DFT results

ZrTiO₄Br₄ (space group C2)
functional: r²SCAN+D3(BJ)
mean distance between the O site and its first-shell neighbors: 1.447 angstrom

Hf₃PbO₈ (space group Immm), (001)-plane biaxial strain: -1%
functional: PBEsol
strain energy per atom: 4.148 meV/atom
⟨σ∥⟩ (tension positive): -5.272 GPa

Nd2AuZnSi2 (space group P-6m2)
functional: PBEsol
formation enthalpy: -0.70 eV per atom

D019 YMg₃
functional: mBEEF
mean atomic volume: 24.9 Å³ per atom

ScSbSe (space group P4/nmm), +1.5% strain applied along the [001] axis
functional: r2SCAN
average DOS within approximately ±0.2 eV of the Fermi level: 0.410 states/eV per atom
strain energy per atom: 1.604 meV/atom
applied uniaxial stress (σ > 0 for tension): 1.445 GPa

V₂Ni₃Pd (space group Pmm2)
functional: OFR2
average DOS within approximately ±0.4 eV of the Fermi level: 0.845 states/eV per atom

CaMg₂Ag₂ (space group I4/mmm), (100)-plane biaxial strain: -1%
functional: PET-OMat-S (machine-learned potential)
strain energy per atom: 0.405 meV/atom
⟨σ∥⟩ (tension positive): -0.288 GPa

Ga₂Al₄P₃N₃ (space group P3m1)
functional: PET-MAD-S 1.6 (machine-learned potential)
remark: without LO-TO splitting
highest-frequency Γ mode without LO–TO splitting: 752 1/cm

L12 CrPd₃, -1.5% strain applied along the [001] axis
functional: LDA
calculated energy gap: 0.00 eV

Hf₂V₂C₃ (space group I4/mmm)
functional: PBEsol
average DOS within approximately ±0.2 eV of the Fermi level: 0.800 states/eV per atom
arithmetic mean of the Voigt and Reuss shear moduli: 135.5 GPa
polycrystalline Young's modulus (Hill): 338.0 GPa
elastic stiffness c11: 457.8 GPa
elastic stiffness c12: 99.35 GPa
elastic stiffness c13: 127.6 GPa

SrV₂PdSe₈ (space group P3̄)
functional: vdW-DF-cx
remark: without LO-TO splitting
highest-frequency Γ mode without LO–TO splitting: 379 1/cm

cubic perovskite CsMgCl₃
functional: B3PW91
calculated Eg (direct): 5.984 eV
arithmetic mean of the Voigt and Reuss shear moduli: 19.77 GPa
polycrystalline Young's modulus (Hill): 49.28 GPa
elastic stiffness c11: 54.77 GPa
elastic stiffness c12: 21.20 GPa
elastic stiffness c44: 22.05 GPa
measured: CsMgCl3 (P63/mmc): band gap = 8.5 eV

Sn6Si3Ge (space group R3m), at 3 GPa
functional: PET-OMAD-S (machine-learned potential)
lowest optical-branch frequency at the BZ center (negative for an imaginary mode): 18.83 1/cm

CrSiTe₃ (space group R3̄)
functional: HSE06+D3(BJ)
maximum site-projected spin moment: 3.382 μB
measured: ordered moment = 2.86 μB (layered rhombohedral, single crystal, for Cr, 2 K, dc magnetization)

VWSe₂Te₂ (space group P3m1), at the lattice parameters of TaWSe₂Te₂
functional: rVV10
total magnetic moment per atom: 0.15 μB per atom

MnPb₄ (space group Im3̄m)
functional: r2SCAN
average DOS within approximately ±0.2 eV of the Fermi level: 0.479 states/eV per atom
spin polarization near EF: 13.71 %
arithmetic mean of the Voigt and Reuss shear moduli: 17.03 GPa
polycrystalline Young's modulus (Hill): 45.11 GPa
elastic stiffness c11: 76.80 GPa
elastic stiffness c12: 25.86 GPa

Ta2Mn2IrRh3 (space group Fmmm)
functional: PBEsol
total magnetic moment per atom: 0.52 μB per atom

TiAu₅ (space group Cmmm)
functional: HSE06
average DOS within approximately ±0.2 eV of the Fermi level: 0.327 states/eV per atom
spin polarization near EF: 5.02 %
maximum site-projected spin moment: 0.976 μB

Li2GeSe3 (space group Imm2)
functional: PET-OMAD-S (machine-learned potential)
bulk modulus: 31 GPa

chalcopyrite CuBSe₂ (space group I4̄2d)
functional: HSE06
mean atomic volume: 17.0 Å³ per atom

KNbO3 (space group Amm2), -0.8% biaxial strain in the (010) plane
functional: optB88-vdW
mean atomic volume: 13.1 Å³ per atom
measured: unstrained KNbO3 (Amm2): volume = 12.94 Å³/atom (diffraction)

Pd₂CuIn (space group P4/mmm)
functional: vdW-DF3-opt2
mean atomic volume: 15.3 Å³ per atom

MgBePb₂P₄ (space group I4̄)
functional: DD-PBE0
calculated Eg (direct): 0.629 eV

Zn₂TeSe (space group P4̄m2)
functional: LDA
mixing energy relative to ZnTe and ZnSe in the F4̄3m structure: 24.24 meV/atom